Relaxed structures from a DFT study of Au on W's site in WO3 (P21/c)

They can include metastable forms and reference structures, such as a clean host or a free molecule. Learned potentials proposed many of the starting structures, and made any amorphous part.

A periodic cell (AuO120W39, charge -1), relaxed in r2SCAN:
160
Lattice="5.0934 -10.3897 7.7434 -10.3788 -5.1948 -7.7494 5.4774 -10.3897 -7.7316" pbc="T T T"
Au -3.637 -14.348 -13.66
O -1.07 -16.531 -11.595
O -3.709 -14.699 -11.647
O -6.317 -11.364 -11.561
W 1.542 -14.195 -9.957
O 0.01 -18.386 -9.922
O -2.588 -17.992 -9.948
W -3.745 -14.215 -9.922
O -5.262 -13.211 -9.913
O 0.004 -13.206 -9.919
O -2.601 -12.818 -9.93
W -1.055 -21.988 -9.397
O -2.235 -20.586 -9.432
W -1.064 -16.8 -9.41
O -4.817 -15.803 -9.402
O 0.453 -15.8 -9.441
O -2.228 -15.397 -9.425
W -6.353 -11.599 -9.411
W -1.06 -11.602 -9.406
O -4.826 -10.606 -9.435
O -7.514 -10.204 -9.425
O -2.23 -10.213 -9.444
O 1.518 -19.158 -7.785
O 1.515 -13.954 -7.797
O -3.791 -8.757 -7.804
O -1.136 -22.383 -7.687
O -1.129 -17.19 -7.698
O -3.778 -13.989 -7.748
O 4.126 -12.06 -7.702
O -6.404 -12.025 -7.705
O -1.156 -12.01 -7.699
O -6.388 -6.864 -7.716
O 5.073 -10.147 -6.201
O -8.018 -5.55 -6.2
O -0.073 -20.561 -6.052
W 1.455 -19.574 -6.076
O 5.21 -15.369 -6.052
W 1.478 -14.317 -6.076
O -5.381 -10.176 -6.074
O -0.092 -10.158 -6.077
W 1.442 -9.174 -6.083
W -3.888 -9.125 -6.086
O 2.607 -20.986 -6.046
O -2.663 -15.743 -5.986
O 2.622 -15.745 -6.04
O -0.046 -15.361 -6.042
W -3.841 -14.361 -6.016
O 2.592 -10.566 -6.04
O -2.691 -10.529 -6.032
O 3.068 -23.628 -5.561
O 2.973 -18.368 -5.555
O -2.303 -18.343 -5.56
O 0.384 -17.968 -5.573
O 2.963 -13.129 -5.565
O 0.337 -12.753 -5.584
O 5.676 -12.772 -5.553
O -2.331 -7.952 -5.552
O 2.954 -7.964 -5.552
O -4.944 -7.567 -5.587
O 0.361 -7.569 -5.566
W -6.542 -6.552 -5.576
O 0.369 -23.127 -5.536
W -1.17 -22.16 -5.535
W 4.117 -16.956 -5.531
W -1.13 -16.947 -5.529
O -2.341 -13.139 -5.519
O -4.929 -12.765 -5.541
W -6.457 -11.766 -5.536
W -1.189 -11.736 -5.532
W 4.191 -11.72 -5.545
O -7.577 -8.061 -5.538
W -1.165 -6.569 -5.534
O 1.417 -19.812 -3.927
O 1.408 -14.586 -3.915
O 6.676 -14.627 -3.909
O -3.898 -9.404 -3.919
O 1.391 -9.402 -3.925
O -3.894 -4.225 -3.934
O 4.069 -21.771 -3.819
O -1.172 -16.563 -3.815
O 4.078 -16.559 -3.818
O -3.887 -14.578 -3.796
O 4.127 -11.354 -3.822
O -6.518 -11.338 -3.834
O -1.2 -11.329 -3.822
O -1.206 -6.154 -3.823
W 1.354 -19.394 -2.217
W 6.645 -19.385 -2.195
O -0.173 -18.41 -2.208
O 5.105 -18.396 -2.167
O -2.772 -17.992 -2.201
O 2.509 -17.997 -2.191
O 7.783 -17.981 -2.182
W 1.353 -14.191 -2.206
W 6.644 -14.205 -2.204
O -5.489 -13.166 -2.173
O -0.172 -13.189 -2.179
O 5.109 -13.203 -2.161
O -2.761 -12.76 -2.169
O 2.516 -12.795 -2.188
W -3.929 -8.992 -2.214
W 1.347 -9.007 -2.213
O -0.175 -7.997 -2.177
O -2.78 -7.591 -2.203
O 2.512 -7.611 -2.183
W 1.357 -3.796 -2.208
O -0.18 -2.815 -2.187
O -2.791 -2.413 -2.221
W -3.938 -14.16 -2.048
O 5.546 -20.989 -1.668
O 8.142 -20.595 -1.681
W -1.239 -16.793 -1.671
W 4.032 -16.796 -1.658
O -5.035 -15.812 -1.662
O 0.292 -15.799 -1.682
O 5.553 -15.796 -1.668
O -2.384 -15.411 -1.683
O 2.875 -15.396 -1.696
W -1.258 -11.592 -1.669
W 4.032 -11.607 -1.66
O -5.021 -10.583 -1.683
O 0.283 -10.593 -1.692
O -2.407 -10.18 -1.694
O 2.877 -10.204 -1.71
W -1.251 -6.395 -1.669
O 0.269 -5.397 -1.676
O -2.422 -5.004 -1.701
O 1.32 -13.954 -0.054
O -3.94 -13.91 -0.093
O 6.608 -19.147 -0.047
O 6.615 -13.947 -0.04
O -1.296 -11.984 0.043
O 1.318 -8.773 -0.043
O -1.327 -6.809 0.038
O 1.326 -3.561 -0.047
O 3.959 -17.204 0.05
O 3.962 -11.996 0.054
O 2.424 -15.755 1.684
O 7.708 -15.753 1.704
O -0.27 -15.37 1.668
O 5.03 -15.361 1.684
W 1.24 -14.374 1.654
W 6.547 -14.351 1.67
O 2.412 -10.575 1.7
O -0.274 -10.174 1.699
O 5.02 -10.17 1.743
W 1.256 -9.168 1.669
O 2.393 -5.42 1.663
W 1.268 -3.988 1.658
O 2.789 -13.18 2.192
O 0.214 -12.753 2.171
O 5.467 -12.764 2.187
W -1.338 -11.78 2.195
W 3.925 -11.778 2.221
O 2.776 -7.987 2.197
O 0.172 -7.574 2.165
O 6.505 -14.606 3.829
O 1.208 -9.41 3.827
O 3.871 -11.369 3.929
W 3.837 -11.603 6.08

A periodic cell (AuO120W39, charge +1, atomic moments summing to 1.7 μB), relaxed in r2SCAN with forces of up to 0.13 eV/Å left:
160
Lattice="5.0934 -10.3897 7.7434 -10.3788 -5.1948 -7.7494 5.4774 -10.3897 -7.7316" pbc="T T T"
O -4.744 -15.805 -13.861
Au -3.265 -14.698 -13.263
O -1.013 -16.522 -11.583
O -6.355 -11.331 -11.512
O -3.777 -14.925 -11.407
O 0.055 -18.408 -9.954
O -2.555 -12.838 -9.983
O -2.554 -17.994 -9.929
W 1.573 -14.204 -9.944
O -5.248 -13.184 -9.894
O 0.047 -13.195 -9.903
W -3.738 -14.175 -9.784
W -1.069 -21.991 -9.392
O -2.227 -20.601 -9.415
W -1.039 -16.799 -9.392
O 0.484 -15.8 -9.426
W -6.362 -11.581 -9.404
W -1.023 -11.603 -9.385
O -4.838 -10.586 -9.394
O 0.479 -10.589 -9.351
O -7.534 -10.2 -9.391
O -2.234 -10.246 -9.415
O -2.195 -15.417 -9.312
O -4.86 -15.782 -9.224
O 1.549 -19.226 -7.771
O 1.565 -13.98 -7.779
O -3.72 -13.867 -7.784
O -3.729 -8.773 -7.752
O -1.113 -22.428 -7.695
O -1.063 -17.279 -7.701
O -1.104 -12.07 -7.693
O -6.41 -12.018 -7.694
O 4.157 -12.023 -7.691
O -6.509 -6.647 -7.657
W 1.458 -19.593 -6.059
O -2.642 -15.779 -6.117
O -0.053 -15.41 -6.095
W -3.827 -14.406 -6.089
W 1.471 -14.434 -6.082
O -2.585 -10.629 -6.101
O 0.047 -10.257 -6.061
O -5.283 -10.217 -6.052
W -3.737 -9.273 -6.064
W 1.465 -9.101 -6.057
O 2.592 -21.055 -5.965
O -0.076 -20.564 -6.045
O 2.641 -15.812 -6.049
O 5.264 -15.407 -6.029
O 2.783 -10.5 -6.033
O -2.312 -18.38 -5.576
O 3.006 -18.421 -5.554
O 0.402 -17.993 -5.58
W -1.142 -17.01 -5.557
O -4.914 -12.816 -5.566
O -7.645 -7.795 -5.644
O 0.341 -7.606 -5.58
W -1.104 -22.179 -5.479
W 4.152 -17.007 -5.521
O -2.285 -13.202 -5.523
O 2.972 -13.207 -5.485
O 0.421 -12.836 -5.542
O 5.616 -12.826 -5.521
W -6.436 -11.795 -5.543
W -1.088 -11.84 -5.519
W 4.053 -11.775 -5.48
O -2.298 -8.003 -5.538
O 2.937 -7.961 -5.514
O -4.843 -7.614 -5.468
W -6.273 -6.612 -5.54
W -1.189 -6.557 -5.536
O 0.347 -23.11 -5.441
O 3.166 -23.687 -5.198
O -3.935 -14.726 -4.062
O 1.378 -19.784 -3.882
O 1.392 -14.667 -3.925
O 6.745 -14.587 -3.915
O -3.819 -9.476 -3.926
O 1.411 -9.447 -3.895
O -3.896 -4.222 -3.924
O 4.177 -21.679 -3.778
O -1.172 -16.605 -3.849
O 4.078 -16.59 -3.816
O -6.488 -11.359 -3.841
O -1.149 -11.382 -3.827
O 4.086 -11.336 -3.781
O -1.207 -6.185 -3.825
W -3.951 -14.202 -2.384
O -5.453 -13.198 -2.274
O -2.771 -12.834 -2.344
W 1.357 -19.396 -2.169
W 6.657 -19.398 -2.2
O -2.758 -18.01 -2.187
O 2.529 -18.017 -2.163
O 7.811 -18.004 -2.201
W 1.369 -14.217 -2.226
W 6.655 -14.18 -2.206
O -0.173 -13.231 -2.164
O 5.132 -13.175 -2.194
O 2.516 -12.831 -2.221
W -3.914 -9.036 -2.22
W 1.363 -9.024 -2.19
O -0.166 -8.02 -2.171
O -2.751 -7.646 -2.174
O 2.515 -7.633 -2.168
W 1.354 -3.811 -2.218
O -0.159 -2.787 -2.197
O -2.744 -2.419 -2.207
O -0.172 -18.381 -2.08
O 5.129 -18.399 -2.15
O -2.425 -15.397 -1.867
O 8.161 -20.599 -1.681
W -1.267 -16.779 -1.671
W 4.049 -16.8 -1.655
O -5.004 -15.756 -1.694
O 0.257 -15.802 -1.671
O 5.556 -15.783 -1.699
O 2.864 -15.421 -1.696
O -5.019 -10.613 -1.685
O -2.43 -10.269 -1.695
O 2.84 -10.246 -1.659
W -1.237 -6.431 -1.659
O 0.269 -5.407 -1.703
O -2.409 -5.036 -1.706
W -1.251 -11.644 -1.643
W 4.04 -11.613 -1.616
O 0.241 -10.625 -1.629
O -3.999 -13.798 -0.235
O 6.574 -13.95 -0.059
O 1.286 -3.559 -0.054
O 6.649 -19.136 -0.025
O 1.337 -13.982 -0.039
O 1.315 -8.78 -0.037
O 3.973 -17.192 0.058
O -1.395 -12.095 0.058
O 3.904 -12.11 0.065
O -1.286 -6.823 0.054
O -3.131 -14.579 0.346
O 7.677 -15.761 1.647
W 6.541 -14.398 1.645
O 5.042 -10.22 1.572
O 2.356 -15.802 1.723
O 4.983 -15.369 1.699
O -0.355 -15.328 1.68
W 1.258 -14.329 1.674
O 2.43 -10.586 1.693
O -0.268 -10.207 1.669
W 1.253 -9.209 1.665
O 2.501 -5.298 1.689
W 1.269 -3.964 1.654
O 0.23 -12.742 2.143
O 2.789 -13.213 2.206
O 5.47 -12.772 2.199
W 3.949 -11.794 2.204
O 2.767 -7.969 2.192
O 0.197 -7.607 2.198
W -1.357 -11.787 2.269
O 6.51 -14.609 3.82
O 1.205 -9.442 3.829
O 3.898 -11.338 3.899
W 3.859 -11.599 6.086

A periodic cell (AuO120W39, charge -2, atomic moments summing to 1 μB), relaxed in r2SCAN with forces of up to 0.13 eV/Å left:
160
Lattice="5.0934 -10.3897 7.7434 -10.3788 -5.1948 -7.7494 5.4774 -10.3897 -7.7316" pbc="T T T"
Au -3.645 -14.342 -13.604
O -1.078 -16.542 -11.556
O -6.342 -11.351 -11.539
O -3.708 -14.773 -11.409
O 0 -18.398 -9.913
O -2.596 -17.984 -9.916
W 1.527 -14.188 -9.939
O -0.008 -13.204 -9.895
O -2.604 -12.794 -9.864
W -3.759 -14.195 -9.756
O -5.291 -13.196 -9.843
W -1.071 -21.987 -9.395
O -2.245 -20.579 -9.39
W -1.071 -16.795 -9.373
O 0.456 -15.81 -9.427
W -6.367 -11.599 -9.38
W -1.08 -11.594 -9.382
O -4.842 -10.598 -9.409
O 0.449 -10.598 -9.397
O -7.53 -10.195 -9.399
O -2.231 -10.195 -9.421
O -2.213 -15.396 -9.286
O -4.855 -15.802 -9.249
O 1.503 -19.16 -7.767
O 1.504 -13.958 -7.79
O -3.803 -8.757 -7.79
O -1.121 -22.412 -7.689
O -1.09 -17.243 -7.672
O -6.429 -12.013 -7.673
O -1.159 -11.994 -7.673
O 4.135 -12.036 -7.694
O -6.417 -6.845 -7.705
O -3.783 -13.955 -7.634
W 1.445 -19.571 -6.056
W 1.475 -14.299 -6.064
O -5.396 -10.179 -6.062
O 5.086 -10.182 -6.135
O -0.1 -10.145 -6.072
W 1.435 -9.176 -6.067
W -3.91 -9.118 -6.069
O -8.002 -5.533 -6.12
O 2.597 -20.987 -6.029
O -0.083 -20.57 -6.036
O -2.66 -15.771 -5.994
O 2.606 -15.751 -6.028
O -0.049 -15.372 -6.028
O 5.189 -15.366 -6.03
O 2.57 -10.575 -6.005
O -2.7 -10.529 -6.011
O -5.367 -4.995 -6.048
W -3.857 -14.404 -5.886
O 2.947 -13.138 -5.566
O 0.325 -12.754 -5.586
O -4.946 -7.577 -5.578
O 0.352 -7.566 -5.551
O 3.043 -23.612 -5.512
O 0.341 -23.142 -5.481
W -1.174 -22.161 -5.508
O 2.963 -18.373 -5.54
O -2.309 -18.349 -5.544
O 0.384 -17.983 -5.535
W -1.13 -16.946 -5.521
W 4.099 -16.947 -5.517
O -2.342 -13.127 -5.47
O -4.969 -12.763 -5.486
O 5.657 -12.785 -5.517
W -6.474 -11.763 -5.513
W -1.206 -11.729 -5.516
W 4.189 -11.703 -5.513
O -7.585 -8.075 -5.514
O -2.337 -7.956 -5.538
O 2.94 -7.96 -5.534
W -1.175 -6.571 -5.517
W -6.571 -6.547 -5.544
O 1.41 -19.82 -3.902
O -3.892 -14.606 -3.882
O 1.392 -14.591 -3.904
O 6.673 -14.628 -3.882
O -3.905 -9.411 -3.906
O 1.377 -9.398 -3.903
O -3.913 -4.225 -3.916
O 4.073 -21.761 -3.803
O -1.178 -16.565 -3.807
O 4.062 -16.56 -3.801
O 4.119 -11.355 -3.783
O -6.572 -11.286 -3.822
O -1.162 -11.29 -3.81
O -1.218 -6.157 -3.804
O -5.513 -13.141 -2.278
O -2.753 -12.735 -2.288
W 1.334 -19.388 -2.195
W 6.631 -19.391 -2.178
O -0.187 -18.405 -2.196
O -2.787 -17.99 -2.192
O 2.492 -17.989 -2.171
O 7.765 -17.976 -2.167
W 1.338 -14.192 -2.196
W 6.635 -14.199 -2.179
O -0.182 -13.188 -2.166
O 2.499 -12.8 -2.18
W -3.947 -8.994 -2.203
W 1.334 -9.007 -2.19
O -0.191 -7.999 -2.157
O -2.795 -7.591 -2.185
O 2.492 -7.602 -2.159
W 1.347 -3.799 -2.192
O -0.191 -2.815 -2.178
O -2.802 -2.409 -2.207
O 5.091 -18.396 -2.144
W -3.952 -14.098 -2.051
O 5.104 -13.194 -2.139
O 8.133 -20.589 -1.679
W -1.264 -16.777 -1.662
O -5.048 -15.792 -1.708
O 0.279 -15.802 -1.67
O 5.542 -15.791 -1.652
O -2.398 -15.397 -1.722
O 2.866 -15.395 -1.682
W -1.272 -11.589 -1.67
O -5.031 -10.588 -1.672
O 0.27 -10.589 -1.654
O -2.421 -10.181 -1.679
O 2.857 -10.206 -1.69
W -1.268 -6.396 -1.656
O 0.257 -5.4 -1.662
O -2.427 -4.999 -1.688
W 4.02 -16.795 -1.642
W 4.017 -11.607 -1.621
O -3.954 -13.88 -0.246
O 6.613 -19.147 -0.033
O 1.307 -13.966 -0.039
O 6.597 -13.94 -0.02
O -1.344 -12.009 0.038
O 1.313 -8.765 -0.025
O 1.301 -3.547 -0.03
O 3.948 -17.199 0.068
O 3.888 -12.048 0.08
O -1.343 -6.809 0.052
O 2.416 -15.76 1.701
O 7.699 -15.757 1.702
O 5.024 -15.364 1.705
W 1.229 -14.379 1.671
W 6.544 -14.352 1.689
O 2.387 -10.578 1.72
O -0.29 -10.173 1.701
O 4.993 -10.199 1.729
W 1.24 -9.165 1.687
O 2.363 -5.42 1.662
W 1.253 -3.984 1.673
O 2.764 -13.193 2.226
O 0.197 -12.755 2.166
O 5.446 -12.774 2.205
W -1.355 -11.781 2.213
W 3.905 -11.787 2.228
O 2.75 -7.982 2.223
O 0.15 -7.571 2.175
O 6.5 -14.614 3.845
O 1.183 -9.406 3.841
O 3.847 -11.371 3.934
W 3.839 -11.592 6.083

A periodic cell (AuO120W39, atomic moments summing to 0.8 μB), relaxed in r2SCAN with forces of up to 0.13 eV/Å left:
160
Lattice="5.0934 -10.3897 7.7434 -10.3788 -5.1948 -7.7494 5.4774 -10.3897 -7.7316" pbc="T T T"
Au -3.341 -14.685 -13.273
O -1.042 -16.529 -11.586
O -6.405 -11.335 -11.517
O -3.772 -14.914 -11.403
O 0.048 -18.417 -9.952
O -2.571 -12.833 -9.979
O -2.557 -17.993 -9.911
W 1.565 -14.207 -9.949
O -5.267 -13.191 -9.903
O 0.035 -13.208 -9.92
W -3.754 -14.175 -9.781
O 0.489 -15.812 -9.458
W -1.069 -21.997 -9.393
O -2.217 -20.6 -9.381
W -1.045 -16.794 -9.397
W -6.375 -11.586 -9.407
W -1.035 -11.613 -9.397
O -4.844 -10.598 -9.413
O 0.471 -10.605 -9.37
O -7.534 -10.194 -9.376
O -2.236 -10.246 -9.418
O -2.189 -15.407 -9.308
O -4.85 -15.793 -9.228
O 1.536 -19.239 -7.776
O 1.542 -13.989 -7.801
O -3.737 -13.858 -7.788
O -3.751 -8.782 -7.761
O -1.082 -22.441 -7.695
O -1.034 -17.254 -7.702
O -1.11 -12.07 -7.701
O -6.411 -12.018 -7.697
O 4.205 -12.033 -7.705
O -6.494 -6.64 -7.664
W 1.455 -19.623 -6.062
O -2.633 -15.764 -6.134
O 2.65 -15.835 -6.08
W -3.82 -14.403 -6.092
W 1.559 -14.377 -6.085
O -2.608 -10.63 -6.101
W -3.742 -9.258 -6.066
W 1.493 -9.189 -6.062
O -5.434 -4.957 -6.054
O 2.585 -21.08 -5.981
O -0.092 -20.563 -6.04
O 5.273 -15.47 -6.047
O -0.017 -15.404 -6.035
O 2.671 -10.592 -6.044
O 5.369 -10.396 -6.031
O -5.285 -10.219 -6.039
O -0.019 -10.232 -6.048
O -7.677 -7.777 -5.673
O -2.297 -18.352 -5.613
O 2.997 -18.45 -5.553
O 0.413 -18.007 -5.565
W -1.086 -16.966 -5.562
O 2.966 -13.201 -5.578
O -4.933 -12.818 -5.559
O 0.391 -12.837 -5.55
O -2.308 -7.985 -5.571
W -1.12 -22.198 -5.477
W 4.13 -17.029 -5.526
O -2.309 -13.193 -5.526
W -6.449 -11.789 -5.538
W -1.099 -11.83 -5.52
W 4.194 -11.721 -5.491
O 2.958 -8.006 -5.539
O -4.878 -7.637 -5.459
O 0.354 -7.616 -5.549
W -6.293 -6.612 -5.542
W -1.133 -6.57 -5.534
O 0.368 -23.058 -5.394
O 5.58 -12.931 -5.444
O 3.181 -23.735 -5.252
O -3.922 -14.738 -4.066
O 1.384 -19.802 -3.885
O 1.441 -14.653 -3.92
O 6.78 -14.618 -3.898
O -3.81 -9.467 -3.923
O 1.421 -9.46 -3.892
O -3.877 -4.227 -3.927
O 4.151 -21.713 -3.791
O -1.185 -16.61 -3.84
O 4.06 -16.599 -3.822
O -6.512 -11.363 -3.831
O -1.161 -11.381 -3.823
O 4.093 -11.353 -3.774
O -1.216 -6.193 -3.82
W -3.958 -14.204 -2.391
O -2.784 -12.828 -2.351
O -5.467 -13.208 -2.3
W 1.35 -19.401 -2.175
W 6.651 -19.409 -2.191
O 5.123 -18.409 -2.166
O -2.772 -18.002 -2.155
O 2.522 -18.021 -2.16
O 7.8 -18.006 -2.175
W 1.371 -14.217 -2.222
W 6.659 -14.19 -2.198
O -0.177 -13.238 -2.189
O 5.133 -13.19 -2.205
O 2.514 -12.827 -2.196
W -3.918 -9.036 -2.217
W 1.356 -9.035 -2.188
O -0.171 -8.037 -2.187
O -2.759 -7.642 -2.173
O 2.503 -7.635 -2.157
W 1.352 -3.813 -2.21
O -0.169 -2.801 -2.222
O -2.751 -2.42 -2.201
O -0.179 -18.388 -2.096
O -2.416 -15.382 -1.861
O 8.162 -20.609 -1.671
W -1.268 -16.773 -1.68
W 4.049 -16.805 -1.66
O -4.998 -15.763 -1.713
O 0.268 -15.81 -1.69
O 5.562 -15.795 -1.711
O 2.871 -15.423 -1.683
W -1.252 -11.652 -1.653
O -5.01 -10.631 -1.707
O -2.418 -10.265 -1.691
O 2.853 -10.245 -1.651
W -1.244 -6.432 -1.667
O 0.273 -5.419 -1.711
O -2.404 -5.035 -1.694
W 4.042 -11.62 -1.623
O 0.25 -10.64 -1.631
O -4.028 -13.771 -0.256
O 6.564 -13.945 -0.057
O 6.625 -19.168 -0.027
O 1.318 -13.987 -0.049
O -1.394 -12.116 0.045
O 1.3 -8.787 -0.039
O -1.283 -6.856 0.039
O 1.245 -3.568 -0.049
O 4.004 -17.198 0.053
O 3.922 -12.111 0.062
O -3.251 -14.636 0.334
O 7.683 -15.766 1.625
O 5.042 -10.217 1.58
O 2.384 -15.788 1.699
O 5.011 -15.365 1.727
W 6.58 -14.375 1.652
W 1.273 -14.349 1.666
O 2.433 -10.585 1.684
O -0.267 -10.234 1.669
W 1.242 -9.219 1.663
O 2.504 -5.296 1.689
W 1.237 -3.979 1.661
O 0.239 -12.756 2.144
O 2.79 -13.207 2.199
O 5.471 -12.769 2.206
W 3.953 -11.793 2.199
O 2.753 -7.967 2.185
O 0.176 -7.641 2.207
W -1.356 -11.83 2.255
O 6.549 -14.604 3.827
O 1.218 -9.452 3.838
O 3.895 -11.337 3.896
W 3.861 -11.606 6.076

A periodic cell (AuO48W15, charge +1, atomic moments summing to 1.6 μB), relaxed in r2SCAN with forces of up to 0.29 eV/Å left:
64
Lattice="0 -10.3897 0 10.5708 0 0.0118 5.0934 -5.1948 7.7434" pbc="T T T"
O 1.134 -8.469 0.042
O 4.033 -1.631 0.043
O 9.222 -1.621 0.024
O 3.995 -6.782 0.064
O 9.321 -6.847 0.068
O 2.26 -10.689 1.402
O 10.087 -10.062 1.617
O 7.69 -5.406 1.611
W 6.603 -3.96 1.637
O 7.616 -10.592 1.698
O 4.911 -10.131 1.674
W 6.489 -9.168 1.658
O 2.423 -5.343 1.705
O 5.043 -4.953 1.723
O 10.285 -4.973 1.72
W 1.226 -3.98 1.651
Au 11.78 -9.098 1.914
O 8.063 -2.792 2.114
O 2.75 -2.716 2.138
W 3.985 -11.782 2.209
W 9.237 -11.702 2.189
O 2.861 -7.995 2.206
O 8.08 -8.013 2.159
O 5.505 -7.54 2.18
W 9.175 -6.587 2.222
W 3.96 -6.542 2.203
O 5.476 -2.376 2.236
O 10.746 -2.322 2.158
O 10.786 -7.478 2.419
O 11.812 -9.614 3.848
O 6.474 -9.408 3.813
O 6.569 -4.244 3.807
O 11.787 -4.166 3.809
O 9.135 -11.397 3.915
O 3.839 -11.337 3.902
O 3.904 -6.144 3.919
O 9.031 -6.124 3.913
O 4.905 -13.229 5.526
W 6.438 -9.007 5.524
O 10.21 -8.01 5.506
O 12.877 -7.632 5.505
W 6.439 -3.844 5.502
W 11.724 -3.795 5.524
O 10.171 -13.215 5.568
O 7.566 -12.823 5.639
O 12.871 -12.793 5.588
W 11.728 -9.005 5.561
O 4.908 -8.003 5.554
O 7.597 -7.613 5.567
O 5.353 -10.61 6.029
O 7.943 -10.225 6.034
O 10.614 -5.407 5.996
O 13.209 -5.037 6.03
W 9.124 -11.607 6.088
W 14.414 -11.609 6.105
O 10.633 -10.605 6.055
O 13.24 -10.225 6.111
W 9.106 -6.403 6.076
W 14.412 -6.401 6.068
O 5.351 -5.379 6.1
O 7.922 -5.016 6.142
O 11.649 -13.981 7.692
O 6.372 -8.795 7.68
O 11.656 -8.749 7.656

A periodic cell (AuO48W15, atomic moments summing to 0.8 μB), relaxed in r2SCAN with forces of up to 0.17 eV/Å left:
64
Lattice="0 -10.3897 0 10.5708 0 0.0118 5.0934 -5.1948 7.7434" pbc="T T T"
O 1.308 -8.525 0.011
O 3.934 -6.814 0.031
O 3.971 -1.66 0.01
O 9.216 -6.793 0.051
O 2.336 -10.695 1.53
O 10.155 -10.137 1.556
W 6.501 -9.165 1.638
W 1.229 -3.981 1.637
W 6.509 -3.866 1.632
O 7.663 -10.563 1.667
O 4.98 -10.17 1.679
O 2.384 -5.396 1.676
O 7.663 -5.33 1.682
O 5.007 -4.968 1.669
O 10.271 -4.975 1.698
Au 11.8 -9.107 1.896
O 8.024 -2.751 2.148
O 5.402 -2.368 2.128
W 3.807 -11.717 2.17
W 9.238 -11.703 2.174
O 8.012 -7.964 2.168
O 5.459 -7.551 2.152
W 3.938 -6.534 2.195
W 9.128 -6.531 2.208
O 2.754 -2.822 2.163
O 10.726 -2.377 2.152
O 2.838 -7.994 2.25
O 10.69 -7.507 2.265
O 11.734 -9.58 3.824
O 6.46 -9.411 3.804
O 6.462 -4.233 3.813
O 11.747 -4.221 3.816
O 3.82 -11.363 3.893
O 9.158 -11.36 3.9
O 3.899 -6.119 3.914
O 9.067 -6.131 3.926
O 10.154 -13.209 5.542
O 12.855 -12.802 5.539
W 6.4 -8.997 5.51
O 4.864 -8.013 5.526
O 10.18 -8.026 5.528
O 7.553 -7.603 5.538
O 12.841 -7.625 5.473
W 6.478 -3.889 5.52
W 11.689 -3.797 5.519
O 7.559 -12.821 5.563
W 11.754 -9.051 5.555
O 4.902 -13.242 5.657
O 5.313 -10.604 6.027
O 7.91 -10.22 6.023
O 13.202 -10.227 6.028
W 9.134 -6.472 6.046
O 10.592 -5.403 6.031
O 13.186 -5.035 6.037
W 14.419 -11.665 6.078
W 9.081 -11.601 6.066
O 10.598 -10.598 6.066
W 14.378 -6.399 6.058
O 5.32 -5.391 6.113
O 7.9 -5.032 6.082
O 11.663 -8.73 7.64
O 11.646 -13.964 7.666
O 6.365 -8.793 7.663
O 14.276 -6.855 7.748

A periodic cell (AuO48W15, atomic moments summing to 0.9 μB), relaxed in r2SCAN with forces of up to 0.28 eV/Å left:
64
Lattice="0 -10.3897 0 10.5708 0 0.0118 5.0934 -5.1948 7.7434" pbc="T T T"
O 9.15 -1.651 0.013
O 4.143 -1.621 0.045
O 9.488 -6.907 0.119
O 3.88 -6.807 0.06
O 3.251 -9.459 0.291
O 2.566 -10.212 1.14
O 7.731 -5.381 1.493
O 10.257 -10.213 1.603
O 5.069 -4.979 1.634
W 6.647 -3.937 1.625
W 1.157 -3.827 1.644
O 7.61 -10.535 1.658
W 6.472 -9.039 1.674
O 2.454 -5.151 1.679
Au 11.753 -8.96 1.835
O 10.316 -5.025 1.8
O 5.008 -10.217 1.865
O 2.578 -2.499 1.984
O 7.962 -7.932 2.058
W 4.005 -11.765 2.243
W 9.157 -11.551 2.174
O 2.657 -7.739 2.249
O 5.34 -7.58 2.177
W 9.181 -6.514 2.238
W 3.869 -6.395 2.208
O 7.95 -2.737 2.197
O 10.561 -2.421 2.191
O 5.359 -2.492 2.347
O 10.57 -7.613 2.544
O 6.537 -4.399 3.728
O 6.532 -9.342 3.811
O 11.847 -4.064 3.816
O 3.738 -11.421 3.95
O 9.087 -11.258 3.905
O 8.934 -6.134 3.93
O 3.895 -5.995 3.928
O 11.885 -9.862 4.062
O 12.924 -7.669 5.45
W 6.546 -4.013 5.418
O 10.162 -13.121 5.495
W 6.378 -8.989 5.521
O 10.256 -8.026 5.52
O 4.905 -7.925 5.482
W 11.66 -3.767 5.532
O 4.959 -13.258 5.595
O 7.555 -12.91 5.607
W 11.913 -9.187 5.641
O 12.88 -12.81 5.735
O 7.619 -7.667 5.661
O 10.549 -5.353 5.902
O 5.305 -10.589 5.96
W 9.24 -6.613 6.042
O 7.833 -5.16 5.99
W 14.513 -11.782 6.137
W 9.055 -11.581 6.108
O 7.832 -10.25 6.068
W 14.325 -6.385 6.069
O 13.108 -5.042 6.072
O 10.54 -10.562 6.201
O 5.265 -5.319 6.168
O 13.27 -10.286 6.286
O 11.48 -13.99 7.683
O 6.197 -8.762 7.656
O 11.669 -8.623 7.69
